First-principles data

AgCuAl6 (Cmmm, orthorhombic) | PET-OMAD-S (machine-learned potential) (remark: without LO-TO splitting) | highest zone-center phonon frequency 321 cm⁻¹
TaP (tantalum phosphide) (I4_1md, tetragonal) | MACE-MPA-0 (machine-learned potential) (remark: without LO-TO splitting) | highest zone-center phonon frequency 335 cm⁻¹ [observed: highest zone-centre phonon = 411 cm⁻¹ (single crystal, Raman at room temperature)]
Rh5Ni (P4/mmm, tetragonal), +2% [001] uniaxial strain | r2SCAN (remark: without LO-TO splitting) | highest zone-center phonon frequency 244 cm⁻¹
CdZn3SeTe3 (Pmm2, orthorhombic), keeping the MgZn3SeTe3 lattice | PBEsol (remark: without LO-TO splitting) | highest zone-center phonon frequency 207 cm⁻¹
SiC (silicon carbide) (I2_12_12_1, orthorhombic), -1% (001) biaxial strain | PBEsol (remark: without LO-TO splitting) | highest zone-center phonon frequency 872 cm⁻¹ [observed: unstrained SiC (3C (zinc blende), F-43m): highest zone-centre phonon = 797.5 cm⁻¹ (292 K, FTIR reflectance)]
In7NP6 (I-4m2, tetragonal) | PET-OMAD-S (machine-learned potential) (remark: without LO-TO splitting) | highest zone-center phonon frequency 402 cm⁻¹
Zn4SnSiO8 (F-43m) | rigid-ion Morse (force field) (remark: without LO-TO splitting) | highest zone-center phonon frequency 918 cm⁻¹
Ca4N2HI (R-3m, rhombohedral) | LDA (remark: without LO-TO splitting) | highest zone-center phonon frequency 744 cm⁻¹